Calculated properties

Formula; Space group; Case; Method; Remark; Result; experiment
Pt2Co3AgAl6; P-3m1; -; DFT-PBE; -; volume per atom 13 Å³/atom; -
WMoN2; P3m1; -; SCAN; doubtful: it includes the strain energy of another functional's geometry; formation energy from the elements -0.3 eV/atom; -
magnesium hafnate; C2/m; -; WC; -; calculated smallest valence-to-conduction band gap at the same k-point 3.810 eV; -
ZrSiC2; P3m1; -; AM05; -; calculated energy gap 0.6 eV; -
RbTlBr4; P2_1/c; -; DFT-PBEsol; -; K0 14 GPa; -
Bi2InGaO6; P-6m2; -; DFT-PBE; doubtful; density 7.796 g/cm^3; -
orthorhombic platinum silicide; -; -; DFT-r2SCAN; -; volume per atom 15 Å³/atom; volume = 14.95 Å³/atom (diffraction)
Ca2Cu; Pnma; -; PBE+D3(BJ); -; volume per atom 30 Å³/atom; -
BaCaTi2O6; P4/mmm; on the lattice of BaSrTi2O6; AM05; -; calculated energy gap 1.7 eV; -
HfCoNi2Si4; Pm; at 20 GPa; DFT-PBEsol; -; "longest Si bond length in the first coordination shell 2.688 Å; relative change in volume ΔV/V0 -9.984 %"; -
Ba2ZrNbO6; Fm-3m; -; MACE-MPA-0 (machine-learned potential); -; formation energy from the elements -3.1 eV/atom; -
YIn2GaO6; R3; -2% uniaxial strain along [1-100]; DFT-r2SCAN; -; calculated energy gap 2.6 eV; -